First-principles data

With PBEsol, we obtain for calcite-type ScBO3 (space group R-3c) (remark: without LO-TO splitting) a highest zone-center phonon of 1216 cm⁻¹. Calculations on tungsten(VI) sulfide (space group P6/mmm, no. 191) with r2SCAN yield a density of 4.213 g/cm³, a mean distance to the nearest neighbour of 2.334 Å, a lattice constant a of 9.065 Å, a lattice constant c of 4.654 Å and a mean distance from S to its 2 nearest neighbours of 2.337 Å. With r2SCAN, we obtain for C₃GeSi₆ (space group R3m, no. 160) a density of 3.281 g/cm³, a mean distance to the nearest neighbour of 1.970 Å, a lattice constant a of 3.350 Å, a lattice constant c of 43.29 Å and a mean distance from the C site to its 4 nearest neighbours of 1.993 Å. With HSE06, we obtain for CaIn2O4 (space group Cmcm) (on the lattice of CaSc2O4) a calculated band gap of 3.61 eV. Measurements on unstrained CaIn2O4 (orthorhombic, Pnma) find a band gap of 3.88 eV (powder, diffuse reflectance). With r2SCAN, we obtain for Ag2LiAsSe4 (space group I-4) a volume of 25.2 Å³ per atom. With PBEsol, we obtain for BeZn₃S₄ (space group I4̄2m, no. 121) a calculated smallest direct gap of 2.746 eV. Calculations on HgMg₃S₂Se₂ (space group Pmm2, no. 25) with r2SCAN (remark: without LO-TO splitting) yield a highest zone-center phonon of 365 cm⁻¹. Calculations on In₃GaSe₂S₂ (space group R3m, no. 160) ((0001) plane strained biaxially by +1%) with r²SCAN+D3(BJ) yield an energy relative to the unstrained cell of 1.636 meV/atom and a mean in-plane stress, positive in tension of 0.972 GPa. With PBEsol, we obtain for TiPd₂Sn (space group I4/mmm, no. 139) a formation energy of -0.65 eV per atom. Calculations on SnAs (space group C2/m) with r²SCAN+D3(BJ) yield a density of 5.768 g/cm³, a mean distance to the nearest neighbour of 2.645 Å, a lattice constant a of 16.54 Å, a lattice constant b of 4.064 Å, a lattice constant c of 10.06 Å and a β of the conventional cell of 98.41 °. With r2SCAN, we obtain for HfAuMg₂ (space group F4̄3m, no. 216) a density of 9.235 g/cm³, a mean distance to the nearest neighbour of 2.915 Å, a lattice constant a of 6.731 Å and a mean distance from the Mg site to its 8 nearest neighbours of 2.915 Å. With PBEsol, we obtain for PbMoF₆ (space group R3̄, no. 148) a transverse speed of sound in a polycrystal of 1.198 km/s and an elastic Debye temperature of 145.2 K. With PET-MAD-S 1.6 (machine-learned potential), we obtain for Cs₂PbCl₂At₂ (space group I4/mmm, no. 139) (-1% uniaxial strain parallel to [110]) an energy relative to the unstrained cell of 0.355 meV/atom and a uniaxial stress, positive in tension of -0.251 GPa. Calculations on K₂BaCd₂O₄ (space group C2/m, no. 12) with HSE06 yield a volume of 20.1 Å³ per atom. Calculations on Na2LiTlI4 (space group Cmmm) with r2SCAN yield a highest zone-centre vibration of the computed cell of 188.2 cm⁻¹. With HSE06, we obtain for CdHg₃SSeTe₂ (space group Amm2, no. 38) a calculated band gap of 0.20 eV.